Calculated properties

Crystal & Space group & Theory & E$_{form}$ [eV per atom] & expt. \\
\hline
K2Au2SnS4 & P-1 & BEEF-vdW & -0.74 & - \\
Pb3BiV3O12 & Cc & vdW-DF-cx & -1.99 & - \\
sodium manganese trifluoride (NaMnF$_{3}$) & Pnma & HSE06 & -2.90 & - \\
zinc-blende cadmium sulfide & F$\bar{4}$3m & PBE+D3 & -0.64 & formation enthalpy -148 kJ/mol, or -0.765 eV per atom (give or take 0.022, at 298 K, by oxide melt solution calorimetry) \\